With PBEsol, we obtain for Ta5C6 (P63/mcm) a density of states N(E) averaged over approximately EF ± 0.4 eV of 0.310 states/eV per atom.
Calculations on delafossite copper tantalum nitride (R-3m, rhombohedral) (-2% [1-100] uniaxial strain) with r2SCAN yield a volume per atom of 12.3 Å³/atom. In experiments on unstrained CuTaN2 (R-3m), the volume is 12.38 Å³/atom (293 K, diffraction).
Calculations on Y3ScIn4Al4N12 (P3m1, trigonal) with PBE (remark: doubtful: it includes the strain energy of another functional's geometry) yield a ΔHf of -0.72 eV atom⁻¹.
With r2SCAN, we obtain for a nanosheet of In3GaSe3S (ε_biax = +2.4% in plane) a hole effective mass (harmonic mean over directions) of 2.512 mₑ.